DFT results

compound  symmetry  functional  remark  result  measured
GdCuS2  #14  HSE06  -  theoretical band gap E_g 2.19 eV  -
Ra2HoNbO6  #225  r2SCAN  -  ρ 8.66 g cm⁻³; energy above the convex hull of competing phases -79 meV atom⁻¹  -
Ca2PN3  #36  r2SCAN  -  ρ 3.08 g cm⁻³; energy above the convex hull of competing phases 99 meV atom⁻¹; E_coh 4.88 eV atom⁻¹  -
stannite-type Cu2FeGeSe4  -  r2SCAN  -  ΔE_f -0.33 eV atom⁻¹  -
PbSb2O6-type SrSb2O6  P-31m  DD-r²SCANH with spin-orbit coupling  -  theoretical band gap E_g 6.62 eV  band gap 5.0 eV (powder, optical)
ScAgGe  #189  r2SCAN  -  net spin moment 0.00 μB per atom  -
CdSnGeAsP(1 1 0) surface  #1  r²SCAN+rVV10  may be polar  surface energy 0.84 J/m^2  -
LiBaP(0001) surface  #194  r2SCAN  -  surface energy 0.70 J/m^2  -
Ba3Y2O6  I4/mmm  r²SCAN+rVV10, with faces that a learned potential relaxed and DFT didn't  -  formation energy of a 5 nm nanoparticle from MLIP-relaxed slabs (no DFT relaxation) -3.172 eV atom⁻¹  -
CaBiO3(1 1 -3) surface  #14  the study of adsorption in HSE06 (starting from r²SCAN's structures)  at this coverage  energy of adsorption of OH from the Heyd–Scuseria–Ernzerhof (HSE06) functional 0.84 eV  -
PrMoO4Br  #12  HSE06  -  average volume per atom 19.6 Å3/atom  -
Ca3La2Ag3IrF18  #6  PBE0  -  average volume per atom 14.2 Å3/atom  -